Relaxed structures from a DFT study of 2H-WSe2 (P63/mmc) with Sn on 4.17% of the W sites (6.7×10²⁰ cm⁻³); bulk layered crystal, periodic array of neutral dopants, at the undoped r2SCAN+rVV10 lattice

They can include metastable forms, forms that only their symmetry keeps from distorting, and reference structures, such as a clean host or a free molecule. Many lattices were held, and may come from another functional.

A doped cell (48 Se, 1 Sn and 23 W atoms, net moment 2 μB), relaxed in r2SCAN+rVV10 on the undoped crystal's lattice:
72
Lattice="-9.9001 -5.7158 0 -9.9001 5.7158 0 0 0 -13.1509" pbc="T T T"
Se -6.658 -1.938 -11.565
Se -13.201 -1.839 -11.565
Se -9.899 -1.839 -11.565
Se -14.908 0.919 -11.565
Se -8.193 0.919 -11.565
Se -6.542 3.778 -11.565
Se -8.275 -4.778 -11.514
Se -11.55 -4.601 -11.537
Se -3.44 -1.986 -11.537
Se -4.925 0.938 -11.514
Se -11.55 0.982 -11.514
Se -9.76 3.73 -11.537
W -6.617 -3.82 -9.863
W -13.24 -3.674 -9.863
W -9.86 -3.674 -9.863
W -18.012 -0.986 -9.863
W -14.85 -0.953 -9.863
W -8.25 -0.953 -9.863
W -5.088 -0.986 -9.863
Sn -1.65 -0.953 -9.863
W -11.55 -0.933 -9.863
W -13.298 1.802 -9.863
W -9.802 1.802 -9.863
W -6.583 1.895 -9.863
Se -8.275 -4.778 -8.213
Se -11.55 -4.601 -8.189
Se -3.44 -1.986 -8.189
Se -6.658 -1.938 -8.162
Se -13.201 -1.839 -8.162
Se -9.899 -1.839 -8.162
Se -14.908 0.919 -8.162
Se -8.193 0.919 -8.162
Se -4.925 0.938 -8.213
Se -11.55 0.982 -8.213
Se -9.76 3.73 -8.189
Se -6.542 3.778 -8.162
Se -9.9 -3.811 -4.957
Se -6.601 -3.811 -4.956
Se -14.85 -0.953 -4.954
Se -11.55 -0.952 -4.956
Se -8.25 -0.953 -4.954
Se -4.95 -0.953 -4.957
Se -1.65 -0.953 -4.959
Se -13.2 1.905 -4.957
Se -9.9 1.905 -4.957
Se -6.599 1.905 -4.956
Se -3.3 1.905 -4.957
Se -8.25 4.763 -4.957
W -8.251 -4.764 -3.288
W -13.2 -1.906 -3.288
W -9.901 -1.906 -3.288
W -6.599 -1.905 -3.288
W -3.3 -1.905 -3.288
W -14.85 0.954 -3.288
W -11.55 0.953 -3.288
W -8.251 0.954 -3.288
W -4.949 0.952 -3.288
W -1.65 0.953 -3.288
W -9.9 3.81 -3.288
W -6.601 3.811 -3.288
Se -9.9 -3.811 -1.619
Se -6.601 -3.811 -1.62
Se -14.85 -0.953 -1.622
Se -11.55 -0.952 -1.62
Se -8.25 -0.953 -1.622
Se -4.95 -0.953 -1.619
Se -1.65 -0.953 -1.617
Se -13.2 1.905 -1.619
Se -9.9 1.905 -1.619
Se -6.599 1.905 -1.62
Se -3.3 1.905 -1.619
Se -8.25 4.763 -1.619

A doped cell (48 Se, 1 Sn and 23 W atoms, net moment 2 μB), relaxed in r2SCAN+rVV10 on the undoped crystal's lattice:
72
Lattice="-9.9001 -5.7158 0 -9.9001 5.7158 0 0 0 -13.1509" pbc="T T T"
Se -16.43 -1.942 -11.57
Se -6.662 -1.942 -11.571
Se -13.198 -1.838 -11.567
Se -9.894 -1.838 -11.567
Se -14.891 0.927 -11.555
Se -8.201 0.927 -11.555
Se -11.546 -4.606 -11.53
Se -3.438 -1.982 -11.544
Se -18.176 0.929 -11.506
Se -4.917 0.928 -11.506
Se -11.546 0.961 -11.533
Se -9.754 3.734 -11.544
W -6.615 -3.816 -9.863
W -13.228 -3.664 -9.863
W -9.865 -3.665 -9.863
W -18.004 -1.01 -9.863
W -14.85 -0.952 -9.863
W -8.242 -0.952 -9.863
W -5.089 -1.01 -9.863
W -11.546 -0.933 -9.863
W -13.25 1.799 -9.863
W -9.842 1.799 -9.863
W -6.578 1.9 -9.863
Sn -11.546 4.705 -9.863
Se -11.546 -4.606 -8.197
Se -3.438 -1.982 -8.182
Se -16.43 -1.942 -8.156
Se -6.662 -1.942 -8.156
Se -13.198 -1.838 -8.159
Se -9.894 -1.838 -8.16
Se -18.176 0.929 -8.22
Se -14.891 0.927 -8.171
Se -8.201 0.927 -8.171
Se -4.917 0.928 -8.221
Se -11.546 0.961 -8.194
Se -9.754 3.734 -8.182
Se -9.903 -3.808 -4.957
Se -6.604 -3.809 -4.956
Se -11.553 -0.951 -4.956
Se -4.953 -0.95 -4.957
Se -14.853 -0.95 -4.954
Se -8.253 -0.95 -4.954
Se -1.653 -0.95 -4.959
Se -13.203 1.908 -4.957
Se -9.904 1.908 -4.957
Se -6.602 1.907 -4.956
Se -3.303 1.907 -4.957
Se -8.253 4.765 -4.957
W -8.254 -4.761 -3.288
W -13.203 -1.904 -3.288
W -9.904 -1.904 -3.288
W -6.603 -1.903 -3.288
W -3.303 -1.903 -3.288
W -14.853 0.956 -3.288
W -11.553 0.955 -3.288
W -8.254 0.956 -3.288
W -4.953 0.955 -3.288
W -1.653 0.956 -3.288
W -9.904 3.813 -3.288
W -6.604 3.813 -3.288
Se -9.903 -3.808 -1.618
Se -6.604 -3.809 -1.619
Se -11.553 -0.951 -1.62
Se -4.953 -0.95 -1.619
Se -14.853 -0.95 -1.622
Se -8.253 -0.95 -1.622
Se -1.653 -0.95 -1.617
Se -13.203 1.908 -1.619
Se -9.904 1.908 -1.619
Se -6.602 1.907 -1.619
Se -3.303 1.907 -1.618
Se -8.253 4.765 -1.619
